Computed values

DFT-PBEsol gives Sc2InAl2N5 (space group C2/m) a bulk modulus of 210 GPa. DFT-PBE predicts that the ordered Sc₀.₅Ga₀.₅N (11-20) surface (space group R-3m) (film 4.6 angstroms in thickness) has an ionization energy of 3.8 eV. DFT (r2SCAN) predicts that Cl substituting for O (site 2 of 4) in HCu2PO5 (space group Pnnm) (1 in 20) (remark: doubtful: the moment doesn't fit the electron count, so bands are partly filled on this k-mesh) has a calculated widest gap near the Fermi level of 1.789 eV and a calculated gap between filled and empty levels of 0.000 eV. Experiment gives undoped HCu2PO5 (Pnnm) a band gap of 3.43 eV (powder, diffuse reflectance). PW91 gives the ordered Mg₀.₅Zn₀.₅O (11-20) surface (space group P3m1) (film 4.9 angstroms in thickness) an ionization energy of 5.6 eV.